Simulation summary

We ran r2SCAN on CaV2O6 in Pbcn, orthorhombic and found that its V/N is 11.3 Å3/atom.
When Cs2HgSe2 in I4/mmm is calculated with HSEsol, the V/N is 46.3 Å3/atom. In the lab, Cs2HgSe2 (Pbam) shows a volume of 39.83 Å³/atom (100 K, diffraction).
We ran r2SCAN on Ti4BN2 in Cmcm, orthorhombic and found that its V/N is 11.0 Å3/atom.
When LaFe2Ge2 in I4/mmm, tetragonal is calculated with r2SCAN, the V/N is 18.3 Å3/atom.
When ordered In0.25Al0.75P in P-43m, cubic is calculated with HSE06, the V/N is 21.7 Å3/atom.
We ran r2SCAN on CaZnAl3 in I4mm, tetragonal and found that its V/N is 19.7 Å3/atom.
When orthorhombic perovskite LaYO3 is calculated with r2SCAN, the V/N is 15.3 Å3/atom.
When Th2Rh6Be in Fm-3m, cubic is calculated with r2SCAN, the V/N is 16.4 Å3/atom.
When olivine-type MgAl2S4 is calculated with r2SCAN, the V/N is 19.2 Å3/atom. Experimentally, it has a volume of 19.10 Å³/atom (diffraction).
We ran r2SCAN+rVV10 on AgInSiS4 in I-4, tetragonal and found that its V/N is 23.6 Å3/atom.
We ran r2SCAN on U2Ir3Ga in P63/mmc, hexagonal and found that its V/N is 17.6 Å3/atom.
When Mg2ZnP2 in P3m1, trigonal is calculated with r2SCAN, the V/N is 18.3 Å3/atom.
We ran HSE06+D3 on Hf2N2S in Immm, orthorhombic and found that its V/N is 16.2 Å3/atom.
We ran r2SCAN on Y4RhGa3 in Pmm2, orthorhombic and found that its V/N is 23.2 Å3/atom.
We ran r2SCAN+rVV10 on Ag2MgGeS4 in I-4, tetragonal and found that its V/N is 22.1 Å3/atom.
When B3 MgO is calculated with r2SCAN, the V/N is 11.8 Å3/atom. In the lab, MgO (Fm-3m) shows a volume of 9.34 Å³/atom (296 K, diffraction).
When Sc2Si in Pnma, orthorhombic is calculated with PBEsol, the V/N is 18.9 Å3/atom.
When Nb8Tc in I4/mmm, tetragonal is calculated with r2SCAN, the V/N is 17.5 Å3/atom.
We ran r2SCAN+rVV10 on Ag2CuAsO4 in P1, triclinic and found that its V/N is 13.2 Å3/atom.
When Sb4Te2Se in R-3m, rhombohedral is calculated with r2SCAN+D4, the V/N is 31.3 Å3/atom.
When IrCu3 in Pm-3m is calculated with r2SCAN, the V/N is 12.2 Å3/atom.
We ran HSE06 on schafarzikite-type ZnSb2O4 and found that its V/N is 15.8 Å3/atom. In the lab, it shows a volume of 15.28 Å³/atom (diffraction).
We ran r2SCAN on TiW8 in I4/mmm, tetragonal and found that its V/N is 15.9 Å3/atom.
When Ba2HfIrO6 in Fm-3m, cubic is calculated with r2SCAN, the V/N is 13.7 Å3/atom.